Simulation summary

cubic HfRhGe (F-43m) was studied in r2SCAN, where its cell volume per atom equals 18.7 Å³/atom. tetragonal LaAuAl3 (I4mm) was studied in r2SCAN, where its formation energy equals -0.72 eV/atom. tetragonal LaIr2Al2 (I4/mmm) was studied in r2SCAN, where its cell volume per atom equals 18.9 Å³/atom. tetragonal HfNbN2 (P4/mmm) (no spin) was studied in r2SCAN, where its B0 equals 300 GPa. tetragonal VBO4 (I-4) was studied in r2SCAN, where its energy above the convex hull of competing phases equals 10 meV/atom. Within r2SCAN, hexagonal PaOF2 (P6_3/mmc) (remark: the magnetic order is undecided) is found to have a largest local moment of 0.80 μB, a magnetization of 0.00 T and an energy gain of the FM state over the most stable alternative spin configuration of 0.0 meV per magnetic atom. monoclinic Th2Pa2U (C2/m) was studied in PBE, where its formation energy equals 0.19 eV/atom. orthorhombic TaNb2Os4Ir (Pmmm) was studied in r2SCAN, where its formation energy equals -0.27 eV/atom. orthorhombic Mn2C (Pbcn) was studied in r2SCAN, where its cell volume per atom equals 10.5 Å³/atom. Within r2SCAN, O3-potassium chromium disulfide is found to have a largest local moment of 2.85 μB, a magnetization of 0.43 T and an energy gain of the FM state over the most stable alternative spin configuration of -0.2 meV per magnetic atom. When it is measured, the ordered moment is 3.04 μB (powder, for Cr, neutron diffraction). Within r2SCAN, FePO4 (Pna21) is found to have a cell volume per atom of 19.0 Å³/atom. When FePO4 (P3121) is measured, the volume is 13.62 Å³/atom (173 K, diffraction). Li4ZnIrO6 (C2) was studied in r2SCAN, where its cell volume per atom equals 9.0 Å³/atom. Within r2SCAN, orthorhombic Co3Ga2Sn (Cmmm) (remark: the magnetic order is undecided) is found to have a largest local moment of 1.45 μB, a magnetization of 0.00 T, an absolute value of the spin polarization at EF of 0.0 % and an energy gain of the FM state over the most stable alternative spin configuration of -51 meV per magnetic atom. Within r2SCAN, Ta2GaC MAX phase is found to have a density of 13.00 g/cm³, an energy above the convex hull of competing phases of -16 meV/atom, an E_coh of 7.17 eV/atom and a DOS at EF of 0.38 per eV per atom. Experimentally, it has a density of 13.05 g/cm³ (theoretical density from lattice parameters). Within r2SCAN+rVV10, tetragonal VTcI6 (P4_2/m) is found to have a transport spin polarization for the optimal current direction of 0.0 %, a maximum altermagnetic spin splitting of 0.00 eV, an avg. altermagnetic splitting ΔE_avg of 0.000 eV and a stabilization energy of the best altermagnetic state over the best non-altermagnetic state of -3.8 meV per magnetic atom. BaCd2I6 (P-3m1) was studied in HSE06+D3, where its formation energy equals -1.05 eV/atom. NaNO3 (P-1) was studied in r2SCAN, where its G equals 5.3 GPa and its Young modulus equals 15 GPa. When NaNO3 (nitratine, R-3c) is measured, the shear modulus is 12 GPa (single crystal, 298 K, isotropic average). Within HSE06, CaIrO3-type sodium zinc fluoride is found to have a cell volume per atom of 11.6 Å³/atom. Experiment gives NaZnF3 (Pnma) a volume of 11.72 Å³/atom (293 K, diffraction). tetragonal LaSi2 (lanthanum disilicide) (P4_2/mmc) was studied in r2SCAN, where its cell volume per atom equals 21.7 Å³/atom. Within r2SCAN, Re2P (Pnma) is found to have a formation energy of -0.31 eV/atom. tetragonal LiZrTiSi2 (P4_2/mnm) was studied in PBE, where its density equals 4.09 g/cm³, its energy above the convex hull of competing phases equals 162 meV/atom, its E_coh equals 4.99 eV/atom and its DOS at EF equals 0.39 per eV per atom. Within r2SCAN, tetragonal EuNbO2N (P4/mmm) is found to have a cell volume per atom of 13.1 Å³/atom. ZrCuSiAs (P4/nmm) was studied in r2SCAN, where its density equals 6.62 g/cm³, its energy above the convex hull of competing phases equals 10 meV/atom, its E_coh equals 4.96 eV/atom and its DOS at EF equals 0.15 per eV per atom. Within PBE, orthorhombic NaOCN (sodium cyanate) (Fdd2) is found to have a cell volume per atom of 16.8 Å³/atom.